PET-OMat-S (machine-learned potential) run on Ta2W4C5N (Cm, No. 8) finished: incompressibility = 351 GPa
rSCAN run on hcp copper(0001) surface (P6_3/mmc, No. 194), 14.9 Å film finished: work function φ = 5.0 eV; vs observed: Cu (Fm-3m): work function = 4.8 eV (photoelectric)
DFT-PBEsol run on AuGaAl, (110) film, about 11 Å thick, with Sn for the outermost Al finished: average nearest-neighbor distance = 2.580 Å, thickness between the outermost atoms = 9.444 Å, substituent–host NN distance in the slab = 2.727 Å
MACE-MPA-0 (machine-learned potential) run on Pt3SSe5 (P3m1, No. 156), Cr_Pt (site 2 of 3), 1 in 12 (remark: doubtful: it includes the strain energy of another functional's geometry) finished: energy of substitution = -0.2 eV
MACE-MPA-0+D3(BJ) (machine-learned potential) run on ordered GaTe0.5Se0.5 (Cm, No. 8) finished: arithmetic mean of the Voigt and Reuss shear moduli = 14.75 GPa, Hill Young's modulus E_H = 37.75 GPa
DFT-r2SCAN run on Ag4BC3 (P-6m2, No. 187) finished: volumetric mass density = 7.195 g/cc, average nearest-neighbor distance = 2.025 Å, cell length a = 4.828 Å, length of lattice vector c = 5.469 Å, mean interatomic distance between boron and its 2 nearest neighbouring atoms = 1.433 Å, mean interatomic distance between carbon and its 2 nearest neighbouring atoms = 1.345 Å
r2SCAN+D3(BJ) run on zinc-blende ZnSe(110) surface, 15.9 Å film finished: ionisation energy = 5.9 eV; vs observed: ionisation energy = 6.82 eV ((110) face)
HSE06@PBE run on ordered PbS0.5Se0.5(110) surface (P4/mmm, No. 123), 12.0 Å film finished: ionisation energy = 4.8 eV